Simulation summary

We ran DFT-PBEsol on orthorhombic FeCoPdCu (space group Pmmm) and found that its density ρ is 9.787 g/cm^3, its mean distance to the closest neighbouring atom is 2.519 Å, its unit-cell parameter a is 3.493 Å, its b-axis length is 3.629 Å, its c-axis length is 3.811 Å and its mean distance between the copper site and the 12 closest atoms is 2.578 Å.
When ZrCrN2 (space group P-6m2) is calculated with DFT-PBE (remark: doubtful), the density ρ is 6.710 g/cm^3, the mean distance to the closest neighbouring atom is 2.175 Å and the mean distance between the chromium site and the 6 closest atoms is 2.152 Å.
We ran DFT-PBEsol on cubic Li$_{2}$Eu (space group Fd$\bar{3}$m) and found that its density ρ is 3.455 g/cm^3, its mean distance to the closest neighbouring atom is 3.218 Å, its unit-cell parameter a is 8.607 Å and its mean distance between the europium site and the 16 closest atoms is 3.608 Å.
When rhombohedral InTe$_{3}$ (space group R3m) is calculated with DFT-PBEsol, the density ρ is 6.982 g/cm^3, the mean distance to the closest neighbouring atom is 3.044 Å, the unit-cell parameter a is 4.126 Å, the c-axis length is 24.08 Å and the mean distance between the indium site and the 6 closest atoms is 3.009 Å.
We ran DFT-PBE on LaIr2 (space group Fd-3m) (-4.5% biaxial strain in the (001) plane) and found that its density ρ is 15.61 g/cm^3, its mean distance to the closest neighbouring atom is 2.772 Å, its shortest Ir–X distance (X in the first shell) is 2.612 Å, its longest Ir–neighbour distance in the first coordination sphere is 2.752 Å and its ε$_{⊥}$ (normal to the (001) plane) is 5.515 %.
When elpasolite-type Cs$_{2}$AgInF$_{6}$ is calculated with DFT-PBEsol, the density ρ is 5.480 g/cm^3, the mean distance to the closest neighbouring atom is 2.338 Å, the unit-cell parameter a is 9.005 Å and the mean distance between the silver site and the 6 closest atoms is 2.418 Å.
When triclinic Te$_{4}$Se$_{5}$ (space group P1) (P1 atomic arrangement with 44% mixed pairs) is calculated with DFT-PBEsol, the density ρ is 6.016 g/cm^3, the mean distance to the closest neighbouring atom is 2.575 Å, the unit-cell parameter a is 6.891 Å, the b-axis length is 6.899 Å and the c-axis length is 6.910 Å.
When InGa2Sb3 (space group Imm2) is calculated with DFT-r2SCAN, the density ρ is 5.552 g/cm^3, the mean distance to the closest neighbouring atom is 2.684 Å, the unit-cell parameter a is 4.433 Å, the b-axis length is 13.30 Å, the c-axis length is 6.285 Å and the mean distance between the antimony site and the 4 closest atoms is 2.719 Å.
We ran DFT-PBEsol on orthorhombic Cu$_{2}$Nb$_{3}$S$_{6}$Te (space group Amm2) and found that its density ρ is 5.569 g/cm^3, its mean distance to the closest neighbouring atom is 2.366 Å, its unit-cell parameter a is 7.817 Å, its b-axis length is 9.812 Å, its c-axis length is 5.643 Å and its mean distance between the copper site and the 2 closest atoms is 2.302 Å.
We ran DFT-PBEsol on h-WO$_{3}$ (space group P6/mmm) and found that its density ρ is 6.420 g/cm^3, its mean distance to the closest neighbouring atom is 1.902 Å, its unit-cell parameter a is 7.392 Å, its c-axis length is 3.801 Å and its smallest separation between any tungsten atom and another atom is 1.901 Å. Experiment gives WO3 (P6/mmm) a = 7.298, c = 3.899 Å (diffraction). Experiment gives WO3 (P21/c) a density of 7.16 g/cm³ (specific gravity).
We ran DFT (LDA) on tetragonal ZnGa$_{2}$SiO$_{6}$ (space group I4/m) and found that its density ρ is 5.518 g/cm^3, its mean distance to the closest neighbouring atom is 1.786 Å, its unit-cell parameter a is 5.503 Å, its c-axis length is 6.538 Å and its mean distance between the gallium site and the 4 closest atoms is 2.019 Å.
We ran DFT-r2SCAN on orthorhombic Sn$_{2}$Si (space group Imm2) and found that its density ρ is 4.958 g/cm^3, its mean distance to the closest neighbouring atom is 2.638 Å, its unit-cell parameter a is 4.371 Å, its b-axis length is 13.12 Å, its c-axis length is 6.201 Å and its mean distance between the tin site and the 4 closest atoms is 2.715 Å.
When Zr$_{2}$SC MAX phase (space group P6$_{3}$/mmc) is calculated with DFT-PBEsol, the density ρ is 6.280 g/cm^3, the mean distance to the closest neighbouring atom is 2.392 Å, the unit-cell parameter a is 3.382 Å, the c-axis length is 12.09 Å and the mean distance between the zirconium site and the 3 closest atoms is 2.305 Å. In experiments on it, the density is 6.2 g/cm³ and a = 3.4, c = 12.13 Å (MAX phase).
We ran DFT-r2SCAN on tetragonal Au$_{2}$Cu$_{2}$InBi (space group I4mm) and found that its density ρ is 12.31 g/cm^3, its mean distance to the closest neighbouring atom is 2.699 Å, its unit-cell parameter a is 4.181 Å, its c-axis length is 13.04 Å and its mean distance between the bismuth site and the 9 closest atoms is 2.960 Å.
When hexagonal HfSc$_{3}$ (space group P$\bar{6}$m2) is calculated with DFT-PBEsol, the density ρ is 5.666 g/cm^3, the mean distance to the closest neighbouring atom is 3.121 Å, the unit-cell parameter a is 3.235 Å, the c-axis length is 10.13 Å and the mean distance between the scandium site and the 12 closest atoms is 3.200 Å.
We ran DFT-PBEsol on VMnAs (space group P4/nmm) (remark: doubtful) and found that its density ρ is 7.797 g/cm^3, its mean distance to the closest neighbouring atom is 2.438 Å, its unit-cell parameter a is 3.583 Å, its c-axis length is 5.998 Å and its mean distance between the vanadium site and the 13 closest atoms is 2.813 Å. Experiment gives it a = 3.722, c = 6.483 Å (diffraction).
When monoclinic Cr$_{3}$RuAs$_{4}$ (space group P2/m) is calculated with DFT-PBEsol, the density ρ is 7.446 g/cm^3, the mean distance to the closest neighbouring atom is 2.490 Å, the unit-cell parameter a is 5.485 Å, the b-axis length is 3.663 Å, the c-axis length is 6.179 Å and the β (conventional cell) is 90.29 deg.
When Ag (uniaxially strained by +2% along [001]) is calculated with DFT-PBE, the density ρ is 10.03 g/cm^3, the mean distance to the closest neighbouring atom is 2.906 Å, the shortest Ag–X distance (X in the first shell) is 2.906 Å, the longest Ag–neighbour distance in the first coordination sphere is 2.948 Å and the average lateral strain is -0.827 %. Experiment gives unstrained Ag (Fm-3m) a density of 10490 kg/m³ (>99% pure).
We ran DFT-PBEsol on trigonal FeCoNi (space group P3m1) and found that its density ρ is 9.042 g/cm^3, its mean distance to the closest neighbouring atom is 2.456 Å, its unit-cell parameter a is 2.456 Å, its c-axis length is 6.096 Å and its mean distance between the nickel site and the 12 closest atoms is 2.463 Å.
We ran DFT-PBEsol on cubic Mn$_{3}$InC (space group Pm$\bar{3}$m) and found that its density ρ is 8.421 g/cm^3, its mean distance to the closest neighbouring atom is 2.090 Å, its unit-cell parameter a is 3.860 Å and its mean distance between the manganese site and the 2 closest atoms is 1.930 Å. In the lab, it shows a = 3.997 Å (room-temperature powder XRD).
When tetragonal Ir$_{2}$Cu (space group I4/mmm) is calculated with DFT-PBE, the density ρ is 17.85 g/cm^3, the mean distance to the closest neighbouring atom is 2.671 Å, the unit-cell parameter a is 2.721 Å, the c-axis length is 11.26 Å and the mean distance between the iridium site and the 12 closest atoms is 2.693 Å.
When trigonal Mg$_{5}$In$_{3}$ (space group P3m1) is calculated with DFT-PBEsol, the density ρ is 4.173 g/cm^3, the mean distance to the closest neighbouring atom is 3.123 Å, the unit-cell parameter a is 3.257 Å, the c-axis length is 20.18 Å and the mean distance between the magnesium site and the 12 closest atoms is 3.197 Å.
We ran DFT-PBE on orthorhombic ScCa$_{2}$TaO$_{6}$ (space group Pmm2) and found that its density ρ is 4.930 g/cm^3, its mean distance to the closest neighbouring atom is 2.030 Å, its unit-cell parameter a is 3.994 Å, its b-axis length is 8.060 Å, its c-axis length is 4.207 Å and its mean distance between the calcium site and the 6 closest atoms is 2.544 Å.
We ran DFT-r2SCAN on TaHfSi (space group P3212) and found that its density ρ is 12.19 g/cm^3, its mean distance to the closest neighbouring atom is 2.785 Å, its unit-cell parameter a is 5.046 Å, its c-axis length is 7.180 Å and its mean distance between the hafnium site and the 10 closest atoms is 2.874 Å.
When hexagonal InBN$_{2}$ (space group P$\bar{6}$m2) is calculated with rev-vdW-DF2, the density ρ is 4.187 g/cm^3, the mean distance to the closest neighbouring atom is 1.869 Å, the unit-cell parameter a is 3.238 Å, the c-axis length is 6.712 Å and the mean distance between the indium site and the 3 closest atoms is 1.869 Å.
We ran DFT-PBE on rock-salt RbI (space group Fm-3m) (at 1 GPa) and found that its density ρ is 3.657 g/cm^3, its mean distance to the closest neighbouring atom is 3.640 Å and its smallest separation between any rubidium atom and another atom is 3.640 Å. In the lab, RbI (NaCl type, Fm-3m) at ambient pressure shows a density of 3.55 g/cm³.
When KYPt2Bi2 (space group Pmm2) is calculated with DFT-PBE, the density ρ is 9.871 g/cm^3, the mean distance to the closest neighbouring atom is 2.889 Å, the unit-cell parameter a is 3.698 Å, the b-axis length is 4.956 Å, the c-axis length is 8.594 Å and the Bi-site bond distance averaged over the first neighbor shell is 2.752 Å.
When TiF (space group F-43m) (at 10 GPa) is calculated with DFT (LDA), the density ρ is 4.508 g/cm^3, the mean distance to the closest neighbouring atom is 2.000 Å and the smallest separation between any titanium atom and another atom is 2.000 Å.
We ran DFT-PBEsol on monoclinic Mo$_{2}$F$_{5}$ (space group C2/c) (remark: not the ground state) and found that its density ρ is 4.371 g/cm^3, its mean distance to the closest neighbouring atom is 2.049 Å, its unit-cell parameter a is 8.685 Å, its b-axis length is 7.787 Å, its c-axis length is 7.651 Å and its β (conventional cell) is 122.6 deg.
We ran DFT-r2SCAN on rhombohedral ordered Zn$_{3}$Sb$_{1.5}$As$_{0.5}$ (space group R$\bar{3}$m) and found that its density ρ is 5.893 g/cm^3, its mean distance to the closest neighbouring atom is 2.587 Å, its unit-cell parameter a is 8.529 Å, its c-axis length is 11.17 Å and its mean distance between the antimony site and the 6 closest atoms is 2.723 Å.
We ran DFT-r2SCAN on cubic PbSrTi$_{2}$O$_{6}$ (space group Fm$\bar{3}$m) (uniaxially strained by +2% along [001]) and found that its density ρ is 6.606 g/cm^3, its mean distance to the closest neighbouring atom is 2.125 Å, its shortest Sr–X distance (X in the first shell) is 2.763 Å, its longest Sr–neighbour distance in the first coordination sphere is 2.798 Å and its average lateral strain is -0.508 %.
We ran PBE+D3(BJ) on trigonal VNBr (space group P$\bar{3}$m1) and found that its density ρ is 5.194 g/cm^3, its mean distance to the closest neighbouring atom is 2.213 Å, its unit-cell parameter a is 3.078 Å, its c-axis length is 22.57 Å and its V-site bond distance averaged over the first neighbor shell is 2.138 Å.